First-principles data

Crystal; Space group; System; Functional; Remark; Result; measured
Fe2Co3Pd3; #99; fixed Fe2Co3Ni3 cell; MS2; -; "average DOS within approximately ±0.2 eV of the Fermi level 0.504 states/eV per atom; degree of spin polarisation around EF -42.94 %; largest atomic spin magnetic moment 2.928 μ_B"; -
TaTiSi2; R-3m; -; DFT (PBE); -; "average DOS within approximately ±0.2 eV of the Fermi level 0.606 states/eV per atom; Fermi velocity averaged over the Fermi surface 4.121 10⁵ m/s"; -
1T'-tantalum ditelluride; #12; under biaxial strain of +1.6% in the (001) plane; PBE+D3(BJ); -; "average DOS within approximately ±0.2 eV of the Fermi level 0.393 states/eV per atom; energy relative to the unstrained structure 4.622 meV atom⁻¹; avg. in-plane stress (+ = tension) 1.756 GPa"; -
phosphorus; #64; at p = 1 GPa; optB86b-vdW; -; average DOS within approximately ±0.2 eV of the Fermi level 0.035 states/eV per atom; -
SnWS2Te2; #156; -; rev-vdW-DF2; -; average DOS within approximately ±0.2 eV of the Fermi level 0.566 states/eV per atom; -
TiTaAl2; #139; -; DFT (PBEsol); -; "average DOS within approximately ±0.2 eV of the Fermi level 0.613 states/eV per atom; Fermi velocity averaged over the Fermi surface 4.355 10⁵ m/s"; -
ordered Ta0.75Nb0.25Se2; -; two-dimensional crystal; DFT (PBEsol); -; average DOS within approximately ±0.2 eV of the Fermi level 0.399 states/eV per atom; -
vanadium(III) oxychloride; -; two-dimensional crystal, +2% in-plane biaxial strain; vdW-DF-C09; -; "average DOS within approximately ±0.2 eV of the Fermi level 0.785 states/eV per atom; degree of spin polarisation around EF 99.97 %; largest atomic spin magnetic moment 1.901 μ_B; energy relative to the unstrained structure 7.559 meV atom⁻¹; mean in-plane 2D stress (positive = tensile) 2.995 N/m"; -
TaV2MoSe6; #146; -; DFT-LDA; doubtful; "average DOS within approximately ±0.2 eV of the Fermi level 0.691 states/eV per atom; degree of spin polarisation around EF 22.14 %; largest atomic spin magnetic moment 1.456 μ_B"; -
1T-platinum diselenide; -; -; LDA (VWN); -; "average DOS within approximately ±0.2 eV of the Fermi level 0.255 states/eV per atom; Fermi velocity averaged over the Fermi surface 4.804 10⁵ m/s"; -
B2 RuAl; Pm-3m; -; DFT (PBEsol); -; "average DOS within approximately ±0.2 eV of the Fermi level 0.790 states/eV per atom; Fermi velocity averaged over the Fermi surface 5.598 10⁵ m/s; modulus of rigidity (Hill average) 115.8 GPa; Young's modulus (Voigt–Reuss–Hill average) 295.6 GPa; single-crystal elastic constant C11 340.8 GPa; single-crystal elastic constant C12 160.7 GPa"; shear modulus 106 GPa (polycrystal, experimental column of Table 8), Young's modulus 267 GPa
CrNbS4; #65; -; DFT-LDA; -; "average DOS within approximately ±0.2 eV of the Fermi level 0.562 states/eV per atom; degree of spin polarisation around EF 16.12 %; largest atomic spin magnetic moment 1.761 μ_B"; -
Ca2MnCoO6; #123; -; DFT (PBEsol); -; "average DOS within approximately ±0.2 eV of the Fermi level 0.555 states/eV per atom; degree of spin polarisation around EF 10.47 %; largest atomic spin magnetic moment 2.405 μ_B"; -
TiCO4; Cmmm; on the lattice of TiSiO4; SCAN; -; average DOS within approximately ±0.2 eV of the Fermi level 0.070 states/eV per atom; -
Al2NP; P-4m2; -; PBE+D3(BJ); -; average DOS within approximately ±0.2 eV of the Fermi level 0.084 states/eV per atom; -
CSi7; #146; -; GFN1-xTB (tight binding); -; average DOS within approximately ±0.2 eV of the Fermi level 0.141 states/eV per atom; -
tantalum carbide; #187; fixed TaN cell; DFT (r2SCAN); -; "average DOS within approximately ±0.2 eV of the Fermi level 0.699 states/eV per atom; Fermi velocity averaged over the Fermi surface 4.272 10⁵ m/s"; -
InB2Sb3; #44; -; DFT (PBEsol); -; average DOS within approximately ±0.2 eV of the Fermi level 0.123 states/eV per atom; -
Co2FeAl; #65; -; SCAN; doubtful; "average DOS within approximately ±0.2 eV of the Fermi level 0.238 states/eV per atom; degree of spin polarisation around EF 52.23 %"; -
TaVN2; #123; -; DFT-LDA; -; "average DOS within approximately ±0.2 eV of the Fermi level 0.736 states/eV per atom; Fermi velocity averaged over the Fermi surface 4.888 10⁵ m/s"; -
rock-salt gadolinium bismuthide; -; -; DFT-LDA; doubtful; "average DOS within approximately ±0.2 eV of the Fermi level 0.157 states/eV per atom; degree of spin polarisation around EF 14.39 %"; -
PdAu2CdZn4; #166; -; DFT (PBEsol); -; average DOS within approximately ±0.2 eV of the Fermi level 0.263 states/eV per atom; -
TiNbMo2; #44; -2.25% (001) biaxial strain, out-of-plane dimension fixed; DFT (PBE); -; "average DOS within approximately ±0.2 eV of the Fermi level 0.778 states/eV per atom; energy relative to the unstrained structure 23.63 meV atom⁻¹; avg. in-plane stress (+ = tension) -10.94 GPa"; -
MoHfS4; #65; -; DFT (PBEsol); -; average DOS within approximately ±0.2 eV of the Fermi level 0.723 states/eV per atom; -